DFT results

Calculations on PbZrO3 (space group Pm-3m) (at 5 GPa) with HSE06 hybrid DFT yield a calculated band gap E_g of 3.48 eV.
With HSE06@PBE, we obtain for Al2As2Ga3Sb3 (space group #44) (shear strain of +3.6% between the [001] and [010] directions) a calculated band gap E_g of 0.89 eV.
Calculations on orthorhombic barium lead oxide with RPBE yield a calculated band gap E_g of 0.22 eV.
Calculations on dipraseodymium trioxide (Pr2O3) (space group #164) (uniaxially strained by -0.5% along [0001]) with GGA-PBEsol yield a calculated band gap E_g of 0.00 eV. Measurements on unstrained Pr2O3 (hexagonal, P-3m1) find a band gap of 3.8 eV.
Calculations on Hf3O8Si (space group #12) with GGA-PBE yield a calculated band gap E_g of 2.85 eV.
With GW (G0W0 from PBE), we obtain for ordered Ge0.125Si0.875 (space group #215) (uniaxially strained by -1% along [111]) a calculated band gap E_g of 0.78 eV.
With HSE06@PBE, we obtain for Mg3ZnO4 (space group Pm-3m) (-4.5% uniaxial strain along [111], other dimensions held) a calculated band gap E_g of 4.27 eV.
Calculations on AlBN2 (space group #156) with optB86b-vdW yield a calculated band gap E_g of 4.25 eV.
With PBE+D3(BJ), we obtain for ordered W0.75Mo0.25Te2 (space group #6) (shear strain of +1.12% between the [001] and [100] directions) a calculated band gap E_g of 0.00 eV.
Calculations on potassium antimony hexafluoride (KSbF6) (space group #132) with HSE06@PBE yield a calculated band gap E_g of 7.51 eV.
Calculations on β-Sn-type indium monoantimonide with DFT-LDA yield a calculated band gap E_g of 0.00 eV. Experiment gives InSb (F-43m) a band gap of 0.16 eV.
Calculations on Na3Nb2O9Ta (space group #38) with HSE06@PBE yield a calculated band gap E_g of 3.97 eV.
With GGA-PBE, we obtain for Hf4TaC5 (space group I4/mmm) a calculated band gap E_g of 0.00 eV.
Calculations on a two-dimensional structure of indium(II) sulfide (InS) (-0.75% in-plane uniaxial strain perpendicular to the shortest lattice vector) with HSE06@PBE yield a calculated band gap E_g of 2.46 eV.
Calculations on Al2TaNbO8 (space group Cm) (+1.5% biaxial strain in the (001) plane, other dimensions held) with HSE06@PBE yield a calculated band gap E_g of 5.56 eV.
Calculations on CrO9TeW (space group #156) (keeping the WTeMoO9 lattice) with GGA-PBE (remark: doubtful: the gap is so narrow that the bands may be crossed or inverted) yield a calculated band gap E_g of 0.07 eV.
With HSE06 hybrid DFT, we obtain for AlBaHSi (space group #156) ((0001) biaxial strain, ε = -1.6%) a calculated band gap E_g of 1.25 eV.
Calculations on CaF4Mg (space group #123) (+2% biaxial strain in (100), no Poisson relaxation) with GGA-PBE yield a calculated band gap E_g of 5.91 eV.
Calculations on NbO5Ta (space group #8) (shear strain of +4.5% between the [100] and [010] directions) with r2SCAN meta-GGA yield a calculated band gap E_g of 2.60 eV.
With HSE06@PBE, we obtain for HfO8Si2Sn (space group #44) ((001) biaxial strain, ε = -0.8%) a calculated band gap E_g of 4.90 eV.
Calculations on ordered Ge0.5Si0.5O2 (space group #65) (+1.5% biaxial strain in (001), no Poisson relaxation) with GGA-PBE yield a calculated band gap E_g of 2.30 eV.
Calculations on copper niobium sulfide (Cu3NbS4) (space group #215) (keeping the Cu3VS4 lattice) with HSE06 hybrid DFT yield a calculated band gap E_g of 2.65 eV.
Calculations on rock-salt magnesium monosulfide (space group #225) with r2SCAN+D3(BJ)-ATM yield a calculated band gap E_g of 3.49 eV.
Calculations on Mg5ZnO6 (space group Cmmm) (+0.5% biaxial strain in the (001) plane) with DFT-LDA yield a calculated band gap E_g of 2.74 eV.
Calculations on P8Pb3Si3 (space group #6) with GGA-PBE yield a calculated band gap E_g of 0.00 eV.
With HSE06 hybrid DFT, we obtain for ordered Hf0.5Ti0.5S2 (space group #115) a calculated band gap E_g of 1.04 eV.
With HSE06@PBE, we obtain for ordered Ga0.5In0.5N (space group #115) a calculated band gap E_g of 1.33 eV. Experimentally, Ga0.5In0.5N (alloy, wurtzite, P63mc) has a band gap of 1.75 eV (film, 295 K, optical absorption).
Calculations on perite BiClO2Pb ((100) biaxial strain, ε = -3%) with TPSS yield a calculated band gap E_g of 1.88 eV. In the lab, BiClO2Pb (Cmcm) shows an optical gap of 2.45 eV (at an unstated temperature, by diffuse reflectance, on a powder).
Calculations on TiSn2SSe5 (space group P3m1) (-1.5% uniaxial strain along [11-20]) with PBE+D3(BJ) yield a calculated band gap E_g of 0.00 eV.
With AM05, we obtain for VW3 (space group #65) ((010) biaxial strain, ε = +0.8%) a calculated band gap E_g of 0.00 eV.
Calculations on In3N8V3 (space group #6) ((001) biaxial strain, ε = +1.2%) with DFT-LDA yield a calculated band gap E_g of 1.19 eV.
Calculations on NbNiSi (space group P4222) with r2SCAN meta-GGA yield a calculated band gap E_g of 0.00 eV.